{"compound": "NaInS₂", "space_group": "I4̄2d", "method": "HSE06", "theoretical lowest direct bandgap [eV]": 3.092, "hole effective mass (harmonic mean over directions) [mₑ]": 0.727}
{"compound": "Cd3Mg2S4Te", "space_group": "R3m", "method": "PBEsol", "single-crystal elastic constant C13 [GPa]": 37.16, "single-crystal elastic constant C33 [GPa]": 87.85, "single-crystal elastic constant C44 [GPa]": 13.33, "Poisson's ratio (Hill)": 0.362, "longitudinal acoustic velocity (polycrystalline average) [km/s]": 4.272, "v_t (polycrystal) [km/s]": 1.989}
{"compound": "ScSb", "space_group": "P63/mmc", "system": "at 1 GPa", "method": "r2SCAN", "volume per atom [Å^3/atom]": 25.6, "lab value": "ScSb (Fm-3m) at ambient pressure: volume 25.14 Å³/atom (diffraction)"}
{"compound": "Cs8AsPI2", "space_group": "C2/m", "method": "PBEsol", "remark": "doubtful: it relaxed to a cell whose proportions differ from the given one's by over 8%", "compression modulus [GPa]": 8}
{"compound": "SnGe", "space_group": "Cm", "system": "on the lattice of AlGe", "method": "optPBE-vdW", "density of states within about 0.2 eV of the Fermi energy [states/eV per atom]": 0.447, "avg. Fermi velocity v_F [10⁵ m/s]": 10.88}
{"compound": "Pb4CdTe5", "space_group": "I4/m", "method": "HSE06", "m_e* [mₑ]": 0.17}
{"compound": "Y₂In₂GaN₅", "space_group": "R3̄m", "method": "r2SCAN", "lowest optical phonon frequency at Γ (imaginary shown as negative) [cm⁻¹]": 54.36, "average electronic part of the relative permittivity": 8.297, "polarization-averaged long-wavelength refractive index": 2.881}
{"compound": "Zr₂PbO₂", "space_group": "I4/mmm", "method": "optB88-vdW", "density of states within about 0.4 eV of the Fermi energy [states/eV per atom]": 0.479}
{"compound": "CaGeTe₂", "space_group": "P1", "method": "r2SCAN", "volume per atom [Å^3/atom]": 31.2}
{"compound": "wurtzite beryllia", "system": "under +5.4% shear between [0001] and [11̄00]", "method": "PET-OMAD-S (machine-learned potential)", "elastic strain energy [meV atom⁻¹]": 7.933, "shear stress [GPa]": 6.915}
{"compound": "CuZn₂BS₄", "space_group": "I4̄", "method": "HSE06", "density ρ [g/cc]": 4.085, "nearest-neighbor distance averaged over all atoms [Å]": 2.090, "lattice constant a [Å]": 5.151, "c-axis lattice parameter [Å]": 10.21, "mean bond length at the Zn site for 4-fold coordination [Å]": 2.352}
{"compound": "Ti2CuPtGa2", "space_group": "P-6m2", "method": "PBEsol", "formation energy [eV atom⁻¹]": -0.60}
{"compound": "YRh₂Sn", "space_group": "I4/mmm", "method": "r2SCAN", "(ρλ)_ab [10⁻¹⁶ Ω m²]": 45.48, "(ρλ)_c [10⁻¹⁶ Ω m²]": 6.988}
{"compound": "α-cobalt metal", "space_group": "P6₃/mmc", "system": "uniaxially strained by +2% along [11̄00], zero transverse strain", "method": "PET-OMat-S (machine-learned potential)", "lowest optical phonon frequency at Γ (imaginary shown as negative) [cm⁻¹]": 147.4}
{"compound": "LiCuInAlTe₄", "space_group": "I4̄", "system": "+2% uniaxial deformation along [110]", "method": "r2SCAN", "volume per atom [Å^3/atom]": 30.3}
{"compound": "barium nickel trioxide", "space_group": "Pm3̄m", "method": "HSE06", "remark": "doubtful", "frequency of the highest optical mode at Γ in the computed cell [cm⁻¹]": 351.5}
{"compound": "ZrAgSn", "space_group": "I4mm", "method": "HSE06", "theoretical band gap [eV]": 0.00}
{"compound": "BeZn₃S₄", "space_group": "P4̄3m", "method": "PBEsol", "volume per atom [Å^3/atom]": 17.9}
{"compound": "In₃GaN₄", "space_group": "P4̄3m", "method": "r2SCAN", "longitudinal acoustic velocity (polycrystalline average) [km/s]": 5.964, "v_t (polycrystal) [km/s]": 3.130, "elastic Debye temperature θ_D [K]": 427.3}
{"compound": "B₃N₂P", "space_group": "I4̄m2", "system": "under 12 GPa", "method": "SCAN", "theoretical lowest direct bandgap [eV]": 1.918}
{"compound": "NiPt2Au9", "space_group": "C2/m", "system": "-1.5% biaxial strain in the (001) plane", "method": "r2SCAN", "lowest optical phonon frequency at Γ (imaginary shown as negative) [cm⁻¹]": 29.36}
{"compound": "rock-salt SnAs", "space_group": "Fm-3m", "system": "at 2 GPa", "method": "PBEsol+SOC", "density of states within about 0.2 eV of the Fermi energy [states/eV per atom]": 0.308, "avg. Fermi velocity v_F [10⁵ m/s]": 15.21}
{"compound": "eta-AuSn4", "space_group": "Ccce", "method": "PBEsol+D3(BJ)", "density of states within about 0.4 eV of the Fermi energy [states/eV per atom]": 0.445}
{"compound": "Sc₂P", "space_group": "P4/nmm", "method": "PET-MAD-S 1.6 (machine-learned potential)", "compression modulus [GPa]": 98}
{"compound": "Ag₂Zn", "space_group": "I4/mmm", "method": "optB88-vdW", "density of states within about 0.2 eV of the Fermi energy [states/eV per atom]": 0.285, "avg. Fermi velocity v_F [10⁵ m/s]": 11.56}
{"compound": "GeSi₄C₅", "space_group": "Imm2", "method": "r2SCAN", "v_t (polycrystal) [km/s]": 7.131, "elastic Debye temperature θ_D [K]": 1061}
{"compound": "MoBiAs", "space_group": "Cmc2₁", "method": "LDA", "formation energy [eV atom⁻¹]": 0.16}
{"compound": "VRh₂Ni", "space_group": "P4/mmm", "method": "PBEsol", "remark": "without LO-TO splitting", "highest-frequency Γ mode without LO–TO splitting [cm⁻¹]": 258}
{"compound": "Ba3Se2Te", "space_group": "P-3m1", "system": "on the lattice of Sr3Se2Te", "method": "r2SCAN", "theoretical lowest direct bandgap [eV]": 1.952}
{"compound": "Zn₃CdS₄", "space_group": "Amm2", "method": "HSE06", "theoretical lowest direct bandgap [eV]": 2.922, "lab value": "Cd0.25Zn0.75S (alloy, P63mc): band gap 3.2 eV (film, optical absorption)"}
{"compound": "Ruddlesden-Popper Ba₂ZrO₄", "system": "under 9 GPa", "method": "PBEsol", "static dielectric constant ε_0": 32.3}
{"compound": "Y₃Zn₂Si", "space_group": "P4/mmm", "method": "GAM", "density of states within about 0.2 eV of the Fermi energy [states/eV per atom]": 0.756}